Calculated properties

Formula, Space group, Case, Method, Volume per atom [A^3/atom], measured
Sb2Te3, "R-3m, rhombohedral", -1.5% isotropic strain within the (0001) plane, PET-MAD-S 1.6+D3(BJ) (machine-learned potential), 32.3, "unstrained Sb2Te3 (R-3m): volume = 31.97 Å³/atom (302 K, diffraction)"
AuYO3, "R32, rhombohedral", -, PBEsol, 13.7, -